DFT results

compound	symmetry	system	functional	remark	result	experiment
rhombohedral Cd$_{2}$SeTe	R3m, rhombohedral	+3% biaxial strain in the (0001) plane, other dimensions held	DFT (r2SCAN)	-	computed E$_{g}$ (direct) 0.535 eV	-
orthorhombic tellurium	Pmma, orthorhombic	-	DFT-LDA	doubtful: it includes the strain energy of another functional's geometry	total energy with respect to the P3221 structure 18.83 meV per atom	-
rhombohedral zinc gallium sulfide	R$\bar{3}$m, rhombohedral	-	PBEsol+D3	doubtful: it includes the strain energy of another functional's geometry	total energy with respect to the I$\bar{4}$ structure 69.95 meV per atom	-
orthorhombic GaCuAsCl	I2$_{1}$2$_{1}$2$_{1}$, orthorhombic	-	DFT (PBE)	-	maximum first-shell bond length around gallium 2.629 Å	-
Mg2Sn3O5	R3m	-	DFT (PBE)	-	atomic volume 16.5 Å3/atom	-
Cs2ZrBr3I3	R3m	+1% biaxial strain in the (0001) plane	HSE06@PBE	-	computed E$_{g}$ (direct) 3.327 eV	-
trigonal HgCdS$_{2}$	P3m1, trigonal	-	B3PW91	-	computed bandgap 1.37 eV	-
cubic Cd$_{3}$Au	Pm$\bar{3}$m, cubic	+0.8% biaxial strain in the (001) plane	vdW-DF-cx	-	computed bandgap 0.00 eV	-
wurtzite GaSb	P63mc	-	DFT (PBE)	-	atomic volume 30.0 Å3/atom	-
tetragonal Sb$_{2}$S$_{2}$Te	I4/mmm, tetragonal	at 1 GPa	PBE+D3	doubtful	D(E) averaged from about 0.2 eV below to about 0.2 eV above E$_{F}$ 0.141 states/eV per atom	-
monoclinic NbTaY$_{6}$O$_{14}$	C2/m, monoclinic	-0.75% biaxial strain in the (010) plane	DFT (PBE)	-	maximum first-shell bond length around yttrium 2.636 Å; (010) out-of-plane strain 0.641 %	-
orthorhombic TiZrHf$_{2}$O$_{8}$	C222, orthorhombic	+1.2% biaxial strain in the (001) plane	PET-OMAD-S (machine-learned potential)	-	atomic volume 13.4 Å3/atom	-
monoclinic AlAgSSe	Cc, monoclinic	-	DFT (r2SCAN)	-	E$_{form}$ -0.83 eV per atom	-
InGaAl2N4	P3m1	-	DFT-LDA	-	elastic tensor component C$_{33}$ 379.6 GPa; elastic tensor component C$_{44}$ 77.02 GPa	-
NbN	P63mc	-	DFT (r2SCAN)	-	atomic volume 13.1 Å3/atom	NbN (Fm-3m): volume 10.52 Å³/atom (diffraction)
monoclinic AlSc$_{4}$N$_{5}$	C2/m, monoclinic	-	DFT (PBE)	-	computed bandgap 0.24 eV	-
trigonal HfSn$_{4}$Ge$_{3}$	P3m1, trigonal	-	DFT (PBE)	-	E$_{form}$ 0.24 eV per atom	-
Ge4S5Se3	-	sheet	hybrid DFT (HSE06)	doubtful: the step to a band edge, which was taken from another method's bands, may not hold here	computed bandgap 0.53 eV	-
cuprite-type argentous oxide	-	+0.8% biaxial strain in the (110) plane	DFT (PBEsol)	-	atomic volume 17.3 Å3/atom	unstrained Ag2O (Pn-3m): volume 17.50 Å³/atom (diffraction)
trigonal Mg$_{2}$CaAs$_{2}$	P$\bar{3}$m1, trigonal	-0.8% biaxial strain in the (0001) plane	GW (G0W0 from PBE)	-	computed bandgap 2.13 eV	-
monoclinic AlGa$_{3}$InY$_{3}$N$_{8}$	Pm, monoclinic	+3% uniaxial strain along [001], other dimensions held	DFT (PBE)	-	⟨d$_{NN}$⟩ 2.051 Å; distance from indium to the closest atom in its first coordination shell 2.153 Å; maximum first-shell bond length around indium 2.228 Å	-
CdZn2SSe2	P3m1	at 0.5 GPa	DFT (PBE)	-	computed E$_{g}$ (direct) 1.257 eV	-
MnFe3N	Pm-3m	-1% uniaxial strain along [110]	DFT-LDA	-	D(E) averaged from about 0.2 eV below to about 0.2 eV above E$_{F}$ 1.106 states/eV per atom; electron spin polarization in an energy window around E$_{F}$ -12.26 %; largest local spin magnetic moment μ$_{spin}$ 3.707 Bohr magnetons; energy relative to the unstrained structure 0.612 meV per atom; stress along the uniaxial loading direction (positive for tension) -1.271 GPa	-
MoCrB8	C2/m	-	AM05	doubtful: it includes the strain energy of another functional's geometry	E$_{form}$ -0.26 eV per atom	-